DFT-PBEsol gives orthorhombic Rb2PdF3Br (No. 38) (in the unit cell of K2PdF3Br) an average nearest-neighbor distance of 2.236 angstrom and a mean Rb-site bond distance (CN = 6) of 2.755 angstrom.

r2SCAN+D3(BJ)-ATM predicts that trigonal RbScSbH (No. 156) has a calculated energy band gap of 2.0 eV.

HSEsol gives monoclinic Sn2Te3 (No. 12) a near-Fermi-level density of states (DOS, window half-width ≈ 0.4 eV) of 0.419 states/eV per atom.

DFT-PBEsol gives rhombohedral HfNbWC2 (No. 160) an elastic modulus C33 of 481.1 GPa, an elastic modulus C44 of 143.7 GPa, an isotropically averaged Drude plasma energy of 4.283 eV, a ħω_p,ab of 4.189 eV, an ω_p ∥ c of 4.466 eV and a (ρλ)_avg over directions of 16.06 10⁻¹⁶ Ω m².

SOGGA predicts that tetragonal Au4Si (No. 121) has a near-Fermi-level density of states (DOS, window half-width ≈ 0.2 eV) of 0.119 states/eV per atom, an isotropically averaged Drude plasma energy of 3.502 eV, a ħω_p,ab of 3.249 eV, an ω_p ∥ c of 3.961 eV, a (ρλ)_avg over directions of 36.20 10⁻¹⁶ Ω m² and a resistivity–mean free path product in the basal plane of 39.43 10⁻¹⁶ Ω m².

hybrid DFT (HSE06) predicts that CdBi2PbO6 (R3) has a calculated smallest direct gap of 3.160 eV.

DFT (r2SCAN) gives tetragonal In2AlPSb2 (No. 119) a heat of formation of -0.3 eV/atom.

HSE03+SOC predicts that LuNi2Si2 (I4/mmm) (+2% uniaxial strain along [100], other dimensions held) has a calculated energy band gap of 0.0 eV.

EAM (force field) gives Ti2CuAg3 (P-6m2) (-0.75% biaxial strain in the (11-20) plane) (remark: without LO-TO splitting) a highest Γ-point phonon frequency of 306 cm-1.

DFT (r2SCAN) gives Pd4Al7In (P-43m) a heat of formation of -0.6 eV/atom.

hybrid DFT (HSE06) gives trigonal SnSiC (No. 164) a volume per atom of 18 Å³/atom.

DFT-PBEsol gives L12 TiAl3 (+0.5% strain applied along the [110] axis) a frequency of the lowest Γ-point optical mode (negative values denote imaginary frequencies) of 259.9 cm-1.

SCAN gives tetragonal NaLiAg2HfS4 (No. 111) (-2% biaxial strain parallel to (001)) an elastic strain energy of 5.908 meV/atom and an avg. in-plane stress (+ = tension) of -1.717 GPa.

hybrid DFT (HSE06) predicts that tetragonal AgF (No. 139) (in the unit cell of HgF) has a calculated smallest direct gap of 2.580 eV. Experiment gives unstrained AgF (Fm-3m) a smallest direct gap of 4.63 eV (single crystal, direct transition at zone centre).

DFT (r2SCAN) predicts that monoclinic In2TaNbO8 (No. 3) (-1.5% biaxial strain parallel to (010)) has a volume per atom of 12 Å³/atom.

PET-OMAD-S (machine-learned potential) predicts that YPd2Al (P63/mmc) (at 9 GPa) (remark: without LO-TO splitting) has a highest Γ-point phonon frequency of 328 cm-1.

DFT-PBEsol gives tetragonal ZrSnO4 (No. 88) a heat of formation of -2.6 eV/atom.

PET-OMat-S (machine-learned potential) gives ZnNiP (F-43m) a heat of formation of -0.2 eV/atom.

hybrid DFT (HSE06) gives trigonal Cs2RbI3 (No. 164) a heat of formation of -1.7 eV/atom.

DFT (r2SCAN) gives orthorhombic In3BP4 (No. 25) a m_h* (harmonic average over directions) of 0.173 mₑ.

DD-r2SCANH gives orthorhombic H5NBr2 (No. 44) a calculated smallest direct gap of 7.528 eV.

AM05+SOC gives cubic MgInBi (No. 216) a calculated energy band gap of 0.0 eV.

hybrid DFT (HSE06) predicts that ZnMoPt6 (P4/mmm) (remark: doubtful: it includes the strain energy of another functional's geometry) has a heat of formation of -0.4 eV/atom.

DFT-PBEsol predicts that hexagonal TiTaInC (No. 187) (in the unit cell of TiVInC) has a room-temperature resistivity of 21 micro-ohm cm.

hybrid DFT (HSE06) predicts that rhombohedral LiCaBr3 (No. 161) has a volume per atom of 28 Å³/atom.

SOGGA11 gives orthorhombic Al2BP3 (No. 44) (+1.5% biaxial strain parallel to (001)) an elastic strain energy of 3.842 meV/atom and an avg. in-plane stress (+ = tension) of 2.400 GPa.

DFT (r2SCAN) gives tetragonal KCu4S3 (No. 123) an a of 3.852 angstrom, a c-axis length of 9.321 angstrom, a D_calc of 4.676 g cm⁻³ and an average nearest-neighbor distance of 2.442 angstrom. In experiments on it, a = 3.899 Å and the density is 4.565 g/cm³ (tetragonal, X-ray density).

DFT-PBEsol predicts that B2 CoAl (No. 221) has a volume per atom of 11 Å³/atom.

DFT (r2SCAN) predicts that cubic Ca2RuH6 (No. 225) has a m_e* of 0.68 mₑ.

hybrid DFT (HSE06) predicts that cubic GaN (-1.2% biaxial strain parallel to (110)) has a calculated energy band gap of 3.1 eV. When unstrained GaN (zincblende, F-43m) is measured, the band gap is 3.3 eV (0 K, direct).

DFT-PBEsol predicts that hexagonal AgF2H (No. 194) has a G_Hill of 2.56 GPa, a Young's modulus (Voigt–Reuss–Hill average) of 7.54 GPa, an elastic modulus C11 of 45.75 GPa, an elastic modulus C12 of 42.97 GPa and an elastic modulus C13 of 49.61 GPa.

rVV10 predicts that Sn2TiS2Se4 (P-3m1) (+3% biaxial strain in the (0001) plane) has a volume per atom of 25 Å³/atom.